Computed values

- Mn4Pt5Ni7 (Cmm2): r2SCAN meta-GGA formation energy -0.37 eV atom⁻¹
- NbS2 (R-3m), sheet, 2 layers: PBE+D3(BJ) cleavage energy Ecl 0.55 J m⁻²
- monoclinic ordered Mg0.8Zn0.2O (C2/m), Li substituting for Mg (Li_Mg) (site 1 of 2), 25% Li: r2SCAN meta-GGA computed largest energy gap near the Fermi level 4.590 eV, computed HOMO-LUMO gap 0.000 eV
- Lu (P63/mmc), (11-20) surface, 6.9 Å film: WC computed energy gap 0.00 eV [experiment: bulk Lu (P63/mmc): band gap 0 eV (a metal, no gap)]
- MgZn3S4 (Pmn21): SevenNet-0 (machine-learned potential) V/N 20.9 Å3/atom
- trigonal Ga5AlAs6 (P3m1), Hg substituting for Ga (Hg_Ga) (site 5 of 5), 1 in 15: r2SCAN meta-GGA energy of substitution 1.77 eV
- GeBi2Sb2Te7 (P-3m1), I substituting for Te (next to 3 Ge and 3 Sb), 1 in 21: r2SCAN meta-GGA (remark: doubtful: it includes the strain energy of another functional's geometry) energy of substitution 0.14 eV
- orthorhombic NbMo2 (Fmmm), (010)-oriented surface, 4.5 Å film: DFT (PBEsol) density of electronic states g(E) within roughly 0.2 eV on either side of the Fermi level 1.050 states/eV per atom
- tetragonal CoCdAs (P4/nmm): DFT (PBEsol) total magnetic moment per atom 0.25 μB per atom
- orthorhombic NaSn2 (Fmmm), (100)-oriented surface, 9.3 Å film: DFT (PBE) WF 3.40 eV
- monoclinic HfO2 (P21/c), (001)-oriented surface, 5.2 Å film: HSE06@PBE IP 8.38 eV
- cubic MnCoNi2 (F-43m), (110)-oriented surface, 4.0 Å film: DFT (PBEsol) γ_surf 2.19 J m⁻²
- TaS2, Br substituting for S (Br_S) in a sheet, under +1% of biaxial strain in its plane, 1 in 24: DFT (PBE) (remark: doubtful) WF 5.76 eV
- VW2N3 (Amm2): r2SCAN meta-GGA unit-cell parameter a 2.797 Å, b-axis lattice constant 2.834 Å, unit-cell parameter c 14.63 Å
- wurtzite CdSe: Stillinger-Weber (force field) V/N 27.7 Å3/atom [experiment: volume 28.05 Å³/atom (diffraction)]
- cubic Mg2Sn, neutral Sn on the Mg site (Sn_Mg), 24-atom cell: SCAN density of electronic states g(E) within roughly 0.4 eV on either side of the Fermi level 0.134 states/eV per atom